hexagonal intermetallic LaZn₂ (space group P6/mmm); r2SCAN meta-GGA; volume 22.9 A^3/atom [experimental value: LaZn2 (Imma): volume = 23.00 Å³/atom (diffraction)]
orthorhombic calcium gallium phosphide Ca₁₁GaP₉ (space group Iba2); r2SCAN meta-GGA; volume 22.8 A^3/atom